Simulation summary

Within PBEsol+D3(BJ), TeSe(010) surface (space group P2$_1$2$_1$2$_1$, No. 19) (film thickness 16.4 Å) (remark: doubtful: it includes the strain energy of another functional's geometry) is found to have a surface energy of 0.58 J/m². V4Ru4Ni5 (space group I4/m) was studied in PBEsol, where its bulk modulus equals 251 GPa. Within SevenNet-0 (machine-learned potential), the $\mathrm{In_{Mg}}$ defect in Mg$_2$Sn$_2$P$_3$As (space group C2, No. 5) (substituted fraction x = 1/12) is found to have a substitution energy of 0.56 eV. Pb2SeTe (space group Pm) was studied in r2SCAN, where its lattice constant a equals 6.500 Å, its lattice constant b equals 6.366 Å and its lattice constant c equals 10.02 Å. Ta substituting for La (site 1 of 2) in cubic La2O3 (space group Ia-3) (1 in 16) was studied in PBEsol, where its net spin moment of the cell equals 1.926 μB and its largest spin moment on one atom equals 0.035 μB. Pb substituting for B (site 2 of 5) in MgB7 (space group C2/m) (1 in 56) was studied in HSE06, where its calculated widest gap near the Fermi level equals 1.632 eV and its calculated gap between filled and empty levels equals 0.000 eV. In the lab, undoped MgB7 (Imma) shows a band gap of 1.9 eV (single crystal, UV-vis spectroscopy). A (001)-oriented surface of LaVO$_4$ (lanthanum vanadate) (space group I4$_1$/a, No. 88) (film thickness 14.8 Å) was studied in r2SCAN+SOC (remark: doubtful: it includes the strain energy of another functional's geometry), where its surface energy equals 0.73 J/m². Within PBEsol, the (100) orthorhombic SnRuLi2O6 surface (space group Pnn2, No. 34) (9.8-Å-thick slab) (remark: doubtful) is found to have a surface energy of 0.56 J/m². Within DD-RSH-CAM, the $\mathrm{V_{Cd}}^{×}$ defect in CdSnSiO$_5$ (space group C2/c, No. 15) (48-atom host supercell) is found to have a calculated gap between filled and empty levels of 3.699 eV, a net spin moment of the cell of 2 μB and a largest spin moment on one atom of 0.913 μB. Eu$_2$Ir$_3$Pt (space group R$\bar{3}$m, No. 166) was studied in PBEsol, where its net moment equals 2.15 μB per atom. Within PBEsol, BaMgGa3 (space group I-4m2) is found to have a bulk modulus of 47 GPa. Within PBEsol, the $\mathrm{Ni_{Al}}^{×}$ defect in LaPtNiAl (space group R3m, No. 160) (32-atom host supercell) is found to have a density of states within about 0.4 eV of the Fermi level of 0.568 states/eV per atom. Within r2SCAN+rVV10, the $\mathrm{V_{Zr}}^{×}$ defect in ScAgZrS$_4$ (space group Imma, No. 74) (28-atom supercell, elemental reference states) (remark: doubtful: it includes the strain energy of another functional's geometry) is found to have a defect formation energy of 9.61 eV. Within PET-OMat-S (machine-learned potential), the $\mathrm{Si_{Sb}}$ defect (site 4 of 6) in In$_2$GaAl$_3$Sb$_6$ (space group Pm, No. 6) (substituted fraction x = 1/24) is found to have a substitution energy of 0.65 eV. Within r2SCAN+D4, a neutral Cl vacancy (next to 3 Cd) in a sheet of MgCd2Cl6 (27-atom cell) (remark: doubtful) is found to have an electron affinity of 4.75 eV. Within BEEF-vdW, W$_2$Mo$_8$Cr(100) surface (space group C2/m, No. 12) (film thickness 22.9 Å) (remark: doubtful: it includes the strain energy of another functional's geometry) is found to have a surface energy of 3.57 J/m². Ta$_2$Nb$_2$Mn (space group I4/mmm, No. 139) was studied in HSE06 (remark: doubtful: it includes the strain energy of another functional's geometry), where its energy of formation equals 0.20 eV per atom. Within optB88-vdW, Co$_2$Al(100) surface (space group Cmmm, No. 65) (film thickness 8.0 Å) is found to have a net moment of 0.67 μB per atom. Within r2SCAN, the (100) surface of MgLaSn (space group P4/nmm) (4.6 Å film) is found to have a work function of 3.20 eV. Within r2SCAN, RhCu$_3$Ga$_3$ (space group P6$_3$/m, No. 176) is found to have an energy of formation of -0.25 eV per atom. Within r2SCAN+D3(BJ)+SOC, the (11-20) surface of YRhAl4Ge2 (space group R-3m) (10.2 Å film) is found to have a work function of 4.18 eV. Within r2SCAN+D3(BJ), a 2D form of Bi$_2$Te$_3$ (bismuth(III) telluride) (space group R3m, No. 160) (N = 3 layers) (remark: doubtful) is found to have an ionization potential of 5.23 eV. Measurements on Bi2Te3 (R-3m) find an ionisation energy of 5.3 eV (photoemission threshold). Within HSE06, the $\mathrm{Mn_{Nb}}$ defect in monoclinic aluminium niobate (substituted fraction x = 1/6) is found to have a lattice constant a of 12.03 Å, a lattice constant b of 3.746 Å, a lattice constant c of 6.424 Å, a mean distance from the doped site to its 6 nearest neighbours of 1.893 Å and a change in volume per atom of -1.503 %. Within PBEsol, the (001) surface of KFeCl4 (space group P21/c) (4.9 Å film) is found to have an electron affinity of 5.52 eV.